DFT results

PET-OMat-S (machine-learned potential) predicts that matlockite-type lanthanum oxychloride has a mean atomic volume of 19.9 Å³ per atom. In experiments on it, the volume is 19.46 Å³/atom (diffraction).
LDA gives the (11-20) surface of GeSi2 (space group P-3m1) (3.9 Å film, hydrogen-capped) a valence band maximum below the vacuum level of 5.10 eV.
LDA predicts that CdI2-type cobalt dioxide has a density of states N(E) averaged over approximately E_F ± 0.2 eV of 0.882 states/eV per atom, a Fermi velocity averaged over the Fermi surface of 1.617 10⁵ m/s, a spin polarization ratio near the Fermi energy of -43.36 % and a maximum local spin moment of 0.522 μ_B.
r²SCAN+D3(BJ) predicts that the (11-20) face of AlB2P2As (space group P3m1, trigonal) (film thickness 8.7 Å) has an electron affinity χ of 4.58 eV.
PBE predicts that the Sc-Hf-Cu-Ag compound Sc2Hf2Cu3Ag (space group I4mm, tetragonal) has a density of states N(E) averaged over approximately E_F ± 0.4 eV of 1.004 states/eV per atom.
PBE predicts that the (0 1 0) face of monoclinic calcium acetylide-II (film thickness 4.1 Å) has an electron affinity χ of 2.47 eV.
PBE predicts that the (0 0 1) face of NaCl-type scandium antimonide (film thickness 8.8 Å) has a surface energy γ of 0.54 J/m^2.
PBEsol gives zinc substituting for gallium (Zn(Ga)) in calcite-type gallium borate (space group R-3c, rhombohedral) (substituted fraction x = 1/8) a calculated largest energy gap near the Fermi level of 4.091 eV and a calculated occupied-unoccupied gap of 0.000 eV.
PET-OMat-S (machine-learned potential) predicts that silver substituting for platinum (Ag(Pt)) in Pt-Hg compound PtHg2 (space group P4/mmm, tetragonal) (substituted fraction x = 1/8) has a ΔE_sub of 0.47 eV.
PBE0 gives B3 aluminum arsenide a calculated largest energy gap near the Fermi level of 2.789 eV and a calculated occupied-unoccupied gap of 2.789 eV. When it is measured, the band gap is 2.13 eV (zincblende, 300 K, indirect).
PBEsol gives the (0 0 1) face of fcc indium (film thickness 11.7 Å) a nearest-neighbor distance averaged over all atoms of 3.294 Å, a slab thickness between the outermost nuclei of 9.336 Å and a shortest nearest-neighbor distance of 3.294 Å.
PBE predicts that the (11-20) face of dicalcium nitride (space group R-3m, rhombohedral) (film thickness 5.3 Å) has a WF of 1.30 eV. In the lab, Ca2N (R-3m) shows a work function of 3.5 eV (photoemission).
PBEsol gives the (100) surface of Cd5S2Se2Te (space group I-4m2) (8.6 Å film) an electron affinity χ of 4.27 eV.
PBEsol predicts that the (110) surface of HfTaNbC3 (space group I4mm) (4.5 Å film) has a density of states N(E) averaged over approximately E_F ± 0.2 eV of 0.384 states/eV per atom.
PBEsol+D3(BJ) gives the (0 0 1) face of PbCl2-type barium bromide (film thickness 19.7 Å) an electron affinity χ of 1.51 eV.
PBE+U gives a two-dimensional (2D) nanosheet of CdCl2-type cobalt(II) chloride (4L) a valence band maximum below the vacuum level of 7.37 eV.